Calculated properties

orthorhombic NiHfSi2 (space group Pmma, no. 51) by DFT-r2SCAN => DOS within ~0.2 eV of EF 0.387 states/eV per atom
orthorhombic Ga3PdSr (space group Cmcm, no. 63), +3% axial strain in the [100] direction by DFT-PBEsol => DOS within ~0.2 eV of EF 0.301 states/eV per atom, strain energy Es 4.609 meV atom⁻¹, uniaxial stress σ (positive in tension) 2.286 GPa
monoclinic Ni2PtMn (space group P2/m, no. 10) by DFT-PBE => DOS within ~0.2 eV of EF 0.866 states/eV per atom, average vF 3.305 10⁵ m/s, near-EF spin polarization -36.46 %, maximum atom-resolved spin moment 3.444 Bohr magnetons
orthorhombic TaHfSi2 (space group Pmmm, no. 47) by DFT-r2SCAN => DOS within ~0.2 eV of EF 0.462 states/eV per atom
CuPt-ordered Ga2AsSb, lattice parameters set to Al2AsSb values by DFT-PBE (remark: doubtful) => DOS within ~0.2 eV of EF 0.031 states/eV per atom
monoclinic NbTaPdS6 (space group Cm, no. 8), +2.25% axial strain in the [010] direction by PBE+D3(BJ) => DOS within ~0.2 eV of EF 0.133 states/eV per atom, strain energy Es 4.591 meV atom⁻¹, uniaxial stress σ (positive in tension) 3.685 GPa
tetragonal Rh2LaB2C (space group I4/mmm, no. 139), lattice parameters set to LaNi2B2C values by DFT-PBE => DOS within ~0.2 eV of EF 0.340 states/eV per atom, isotropically averaged Drude plasma energy 4.682 eV, unscreened plasma energy in the basal plane 4.829 eV, bare c-axis plasma frequency ωp,c 4.373 eV, ⟨ρλ⟩ (orientational average) 12.85 10⁻¹⁶ Ω m², ρ0λ within the basal plane 12.21 10⁻¹⁶ Ω m²
tetragonal Hf2Si2PI (space group P4mm, no. 99), +2% strain along the [001] axis, no transverse cell relaxation by AM05 (remark: doubtful) => DOS within ~0.2 eV of EF 0.195 states/eV per atom
trigonal WTaS3Se (space group P3m1, no. 156), (0001) biaxial strain, ε∥ = +2%, ε⊥ = 0 by PBE+D3(BJ) => DOS within ~0.2 eV of EF 0.421 states/eV per atom, strain energy Es 11.42 meV atom⁻¹, mean in-plane stress (negative in compression) 4.891 GPa
CoNiGe4 (space group R-3m), +1% uniaxial strain along [0001], other dimensions held by DFT-PBEsol => DOS within ~0.2 eV of EF 0.348 states/eV per atom, strain energy Es 0.785 meV atom⁻¹, uniaxial stress σ (positive in tension) 1.857 GPa
Fe5Ni (space group P-6m2) by DFT-PBE (remark: not the ground state; doubtful) => DOS within ~0.2 eV of EF 1.347 states/eV per atom, near-EF spin polarization 13.03 %, maximum atom-resolved spin moment 1.424 Bohr magnetons, isotropically averaged Drude plasma energy 4.824 eV, unscreened plasma energy in the basal plane 5.395 eV, bare c-axis plasma frequency ωp,c 3.406 eV
orthorhombic Sn2GePb5 (space group Pmm2, no. 25), ε_biax = +3% in the (001) plane by DFT-PBE => DOS within ~0.2 eV of EF 0.243 states/eV per atom, strain energy Es 7.468 meV atom⁻¹, mean in-plane stress (negative in compression) 0.990 GPa
orthorhombic W2TiTa (space group Pmmm, no. 47) by optB88-vdW => DOS within ~0.2 eV of EF 1.266 states/eV per atom, average vF 4.386 10⁵ m/s
L10 FeNi (space group P4/mmm, no. 123), +1% axial strain in the [100] direction by LDA (VWN) => DOS within ~0.2 eV of EF 0.703 states/eV per atom, average vF 4.200 10⁵ m/s, near-EF spin polarization -23.75 %, maximum atom-resolved spin moment 2.479 Bohr magnetons [experimental value: unstrained Fe0.5Ni0.5 (alloy, Fm-3m): ordered moment = 2.54 μB (single crystal, for Fe, 300 K, disordered, neutron scattering)]
trigonal WNb2CN2 (space group P3m1, no. 156), -1.6% axial strain in the [0001] direction by revTPSS => DOS within ~0.2 eV of EF 0.202 states/eV per atom
SiTiN2 (space group R-3m), at 15 GPa by WC => DOS within ~0.2 eV of EF 0.140 states/eV per atom
NaAgSc2Te2Se2 (space group P4/mmm), +5.4% shear strain between [110] and [001] by LAK => DOS within ~0.2 eV of EF 0.223 states/eV per atom, strain energy Es 5.932 meV atom⁻¹, shearing stress 1.376 GPa
rhombohedral Cu2AgPt (space group R3m, no. 160) by DFT (LDA) => DOS within ~0.2 eV of EF 0.342 states/eV per atom, average vF 8.766 10⁵ m/s
tetragonal Mn2LaSi2 (space group I4/mmm, no. 139), ε_biax = +1.5% in the (001) plane by DFT-PBEsol => DOS within ~0.2 eV of EF 0.603 states/eV per atom, near-EF spin polarization -12.49 %, maximum atom-resolved spin moment 1.768 Bohr magnetons, strain energy Es 4.282 meV atom⁻¹, mean in-plane stress (negative in compression) 2.875 GPa [experimental value: unstrained Mn2LaSi2 (I4/mmm): ordered moment = 2.74 μB (for Mn, 4.2 K, neutron powder diffraction)]
hexagonal VWO4 (space group P-6m2, no. 187) by DFT-r2SCAN => DOS within ~0.2 eV of EF 0.216 states/eV per atom, near-EF spin polarization -58.36 %, maximum atom-resolved spin moment 0.792 Bohr magnetons
hexagonal PtCo4Ge (space group P-6m2, no. 187), lattice parameters set to Co4NiGe values by LAK => DOS within ~0.2 eV of EF 0.804 states/eV per atom, near-EF spin polarization -67.16 %, maximum atom-resolved spin moment 1.951 Bohr magnetons
cubic nickel germanide (space group Pm-3m, no. 221) by DFT-PBE => DOS within ~0.2 eV of EF 0.533 states/eV per atom, average vF 6.291 10⁵ m/s
trigonal zinc diselenide (space group P-3m1, no. 164) by LDA (VWN) => DOS within ~0.2 eV of EF 0.657 states/eV per atom, average vF 6.845 10⁵ m/s
cubic Al2W (space group Fm-3m, no. 225) by RPBE => DOS within ~0.2 eV of EF 1.132 states/eV per atom, average vF 3.851 10⁵ m/s